Calculated properties

crystal	symmetry	theory	volume per atom [Å3/atom]	observed
CdBiO$_2$Cl	P2$_1$/m	MACE-MPA-0+D3(BJ) (machine-learned potential)	19	volume 18.65 Å³/atom (293 K, diffraction)